Computed values

Crystal	Symmetry	Case	Method	Remark	Result	measured
CdI2-type MgI2	-	(0001) in-plane biaxial strain of +1%	PBE+D3(BJ)	-	hole mass (harmonic mean over directions) 0.605 m_e; energy relative to the unstrained cell 1.167 meV/atom; mean in-plane stress, positive in tension 0.571 GPa	-
LaNbO4	P-4m2	-	PW91	-	calculated band gap 1.39 eV	LaNbO4 (monoclinic fergusonite, C2/c): band gap = 4.35 eV (powder, UV-vis diffuse reflectance)
Sc2InAlN4	Cmmm	-	r2SCAN0	-	calculated band gap 3.11 eV	-
LaAlO3	Imma	(001) in-plane biaxial strain of -2%	DFT (PBEsol)	-	lattice constant a 5.238 Å; lattice constant b 7.397 Å; lattice constant c 5.432 Å; density 6.750 g/cm³; mean distance to the nearest neighbour 1.997 Å; shortest distance from La to its first shell of neighbours 2.466 Å	unstrained LaAlO3 (pseudocubic perovskite, R-3c): density = 6.51 g/cm³ (single crystal, 298 K)
NaSb	P4/mmm	(001) in-plane biaxial strain of +2%	PET-OMat-S (machine-learned potential)	-	energy relative to the unstrained cell 4.178 meV/atom; mean in-plane stress, positive in tension 1.315 GPa	-
WReO6	P4/mmm	same cell size and shape as WMoO6	DFT (PBEsol)	-	calculated band gap 0.00 eV	-
W2SnMoSe4Te4	Cm	-	DFT (LDA)	-	density of states within about 0.4 eV of the Fermi level 0.240 states/eV per atom	-
Cd3HgS4	P3m1	-2% [11-20] uniaxial strain	DFT (r2SCAN)	-	mean electron mass 0.11 electron masses	-
Sr2RuSnO6	Fm-3m	-	DFT (r2SCAN)	-	density of states within about 0.2 eV of the Fermi level 0.419 states/eV per atom; spin polarisation near the Fermi level -99.29 %; largest spin moment on one atom 1.418 μB	-
MoSeTe	-	sheet	hybrid DFT (HSE06)	-	calculated smallest direct gap 1.758 eV	-
BaScGeH	P3m1	same cell size and shape as BaAlGeH	DFT (PBEsol)	-	lowest optical phonon at the zone centre (negative if imaginary) 114.7 cm⁻¹	-
Cs2Au2Br5I	Fmm2	-	PET-MAD-S 1.6 (machine-learned potential)	without LO-TO splitting	top optical phonon 230 cm⁻¹	-
GdPtHgMg	F-43m	at 1.5 GPa	PBEsol+U	-	net moment 1.81 μB per atom	-
Sn4TeS3Se4	P3m1	-	DFT (PBEsol)	-	hole mass (harmonic mean over directions) 0.582 m_e	-
TaNbRu2	P4mm	under 8 GPa	DFT (r2SCAN)	-	volume 15.4 Å³ per atom	-
In3GaSe4	P3m1	(0001) in-plane biaxial strain of -2%	PBE+D3(BJ)	-	volume 27.2 Å³ per atom	-
W3MoS8	P-6m2	same cell size and shape as W3MoSe8	rVV10	-	mean distance to the nearest neighbour 2.476 Å; mean distance from the S site to its 3 nearest neighbours 2.476 Å	-
SnGe	P63/mmc	-	r2SCAN+D3(BJ)	doubtful: it includes the strain energy of another functional's geometry	energy of formation 0.27 eV per atom	-
ScIn2AlO6	R3	-	SevenNet-l3i5 (machine-learned potential)	-	volume 11.7 Å³ per atom	-
Si5C3	Pm	+2% [100] uniaxial strain	DFT (r2SCAN)	-	volume 12.9 Å³ per atom	-
4H-SiC	-	(11-20) in-plane biaxial strain of +1%	EDIP (force field)	-	volume 10.5 Å³ per atom	unstrained SiC (24-layer polytype, R3m): volume = 10.37 Å³/atom (diffraction)
Nb2AsP	Imm2	-1% biaxial strain in the (001) plane	RPBE	-	energy relative to the unstrained cell 3.513 meV/atom; mean in-plane stress, positive in tension -3.208 GPa	-
CrB-type HfAl	-	under 5 GPa	PET-OMAD-S (machine-learned potential)	-	volume 17.8 Å³ per atom	-
T2-MgAl2C2	P-3m1	-	GW (G0W0@PBE)	-	calculated band gap 2.34 eV	-